Calculated properties

- Zr5C2N3 (R-3m), ε_biax = -3% in the (0001) plane: PET-OMAD-S (machine-learned potential) total energy per atom referenced to zero strain 29.92 meV per atom, average in-plane normal stress (+ tensile, − compressive) -13.55 GPa
- cubic InP (F-43m): PBE+D4 electron effective mass m* 0.05 m0 [measured: electron mass 0.077 m_e (zincblende, 300 K)]
- Sr2ZrTiO6 (P4/mmm): DFT (PBEsol) calculated VBM–CBM gap 1.84 eV
- CaC2-type LaC2, uniaxial [001] strain of +1.6%: DFT (PBEsol) calculated VBM–CBM gap 0.00 eV [measured: unstrained LaC2 (tI6 (CaC2 type), I4/mmm): band gap 0 eV (a metal, no gap)]
- K2BiSbF12 (Cmmm), uniaxial [100] strain of -1.5%: DFT (PBEsol) calculated smallest valence-to-conduction band gap at the same k-point 3.075 eV
- BaIn4Ge3 (P4/mmm): DFT (LDA) N(E) within ~0.2 eV of E_F 0.448 states/eV per atom
- MgZnO2 (P3m1), +2% biaxial strain in the (11-20) plane: HSE06@PBE calculated VBM–CBM gap 3.42 eV [measured: MgZnO2 (alloy, P63mc): band gap 4.5 eV (film)]
- ScCuCr2S4 (P4/mmm): DFT (PBE) net magnetic moment μ 0.00 Bohr magnetons per atom
- Co10Pd5Ni (Pm): DFT (PBEsol) net magnetic moment μ 1.27 Bohr magnetons per atom
- ZrWSi2 (Pmmm), at p = 6 GPa: r2SCAN+rVV10 N(E) within ~0.2 eV of E_F 0.508 states/eV per atom, mean carrier speed at the Fermi energy 5.842 10⁵ m/s
- Hg3S2Te (P3m1): Stillinger-Weber (force field) cell volume per atom 27.6 A^3/atom
- wurtzite AlP (P6_3mc), in the GaP lattice: PBE0 calculated VBM–CBM gap 3.37 eV [measured: unstrained AlP (zincblende, F-43m): band gap 2.41 eV (300 K, indirect)]
- In4Ga3AlN8 (P-4), ε_biax = +3% in the (001) plane: DFT (PBEsol) electron effective mass m* 0.07 m0
- SbTe (P63/mmc): DFT (LDA) mean carrier speed at the Fermi energy 5.261 10⁵ m/s, energy relative to the P-3m1 phase 350.2 meV per atom
- ordered Sb2S1.5Se1.5 (P2/m): B3LYP calculated VBM–CBM gap 0.91 eV [measured: Sb2S1.5Se1.5 (alloy, Pnma): band gap 1.33 eV (nanostructure, optical absorption)]
- ordered Si0.5Sn0.5 (P6_3mc), initialized in form 2 of P63mc: PET-MAD-S 1.6 (machine-learned potential) energy relative to the R3m phase 2.32 meV per atom